CrPb26Se27 (space group I4/mmm) | HSEsol | volume 27.5 Å³ per atom
ReW6AgBa20O42 (space group R-3) | r²SCANh | volume 16.2 Å³ per atom
PtGa15RhSn7O40 (space group P1) | r²SCANh | volume 11.9 Å³ per atom
Bi4HfBa4 (space group P-43n) | r²SCAN+rVV10 | volume 43.1 Å³ per atom
Mg2Sc6B8F (space group P3m1) | GGA-PBEsol | volume 12.7 Å³ per atom
RuO4 (space group C2/c) | r²SCAN+U | volume 15.6 Å³ per atom
Co6GeSi (space group I41/amd) | r²SCAN | volume 11.0 Å³ per atom
LiGeSi3As4 (space group C2/m) | r²SCAN+rVV10 | volume 22.8 Å³ per atom
Fe3MnN4 (space group P-43m) | r²SCAN | volume 10.9 Å³ per atom
NiCo (space group R-3m) | r²SCAN | volume 10.6 Å³ per atom
V2O5·3H2O (space group P1) | r²SCAN+rVV10 | volume 9.9 Å³ per atom
Pt2KGe (space group I4/mcm) | r²SCAN | volume 27.1 Å³ per atom
Al11AgO17 (space group P63/mmc) | r²SCAN | volume 10.6 Å³ per atom
NaAl7Ge (space group P4/nmm) | r²SCAN+rVV10 | volume 17.5 Å³ per atom
Cr5Ge3 (space group Cc) | r²SCAN | volume 14.8 Å³ per atom
Sn9Ga6Ba2Sb2 (space group F-43m) | r²SCAN+rVV10 | volume 31.6 Å³ per atom
Cs3KW2S8 (space group C2/c) | HSE06+D3 | volume 31.9 Å³ per atom
Ba2(O2)(OH)2 (space group C2/m) | r²SCAN | volume 15.4 Å³ per atom
Pt2Mn9B8 (space group Immm) | r²SCAN | volume 9.6 Å³ per atom
Sn3InNaSe2S6 (space group P-3m1) | r²SCAN+rVV10 | volume 24.5 Å³ per atom
BiVO4 (space group P21/m) | r²SCAN+D4 | volume 14.7 Å³ per atom [expt.: BiVO4 (Pbcn): volume = 13.44 Å³/atom (diffraction)]
Zn7Cd3Cl16 (space group P-1) | r²SCAN+rVV10 | volume 24.2 Å³ per atom
Ti6N5 (space group C2/m) | r²SCAN | volume 10.3 Å³ per atom
ZnMg2O3 (space group I4/mmm) | r²SCAN | volume 9.4 Å³ per atom